DFT results

## SnO in Pmn21
r²SCAN+rVV10 results
net magnetic moment μ: 0.0 μB/atom

## Rh2TaGa in Fm-3m
DFT (r2SCAN) results
mean atomic volume: 15 Å³/atom

## ScCuAl in Cmcm
DFT-PBE results
modulus of rigidity (G): 59 GPa
E: 148 GPa

## α-molybdic oxide in Pnma
hybrid DFT (HSE06) results
computed VBM–CBM gap: 3.3 eV
lab value: band gap 3.2 eV (orthorhombic alpha-MoO3)

## EuPt2In in P63/mmc
DFT-PBE results
net magnetic moment μ: 0.0 μB/atom

## Fe3CrO6 in Cmc21
r²SCAN+U results
formation enthalpy: -1.8 eV/atom

## Fe6PtAl in R-3m
DFT (r2SCAN) results
formation enthalpy: -0.2 eV/atom

## RbKS in Pnma
HSEsol results
computed minimum direct band gap: 3.29 eV
crystal density: 2.76 g/cm3
signed distance to the hull of all other phases (positive above): 0 meV atom⁻¹

## Cs2BeSiS4 in Imm2
DFT-PBE results
mean atomic volume: 30 Å³/atom

## RbKPdAs2 in Cmcm
HSEsol results
computed VBM–CBM gap: 1.5 eV

## ZrIrB in Pmma
DFT (r2SCAN) results
mean atomic volume: 13 Å³/atom

## HoYO3 in R32
hybrid DFT (HSE06) results
remark: 4f levels left out
computed minimum direct band gap: 6.17 eV

## BaFe3O6 in C2/m
DFT (r2SCAN) results
formation enthalpy: -1.9 eV/atom

## HfFeSb in F-43m
DFT-PBE results
formation enthalpy: -0.4 eV/atom

## CaSiAs2 in I-42d
hybrid DFT (HSE06) results
computed minimum direct band gap: 2.00 eV

## K2Pb2TeSe2 in I212121
r²SCAN+rVV10 results
crystal density: 5.54 g/cm3
E_coh per atom: 3.14 eV/atom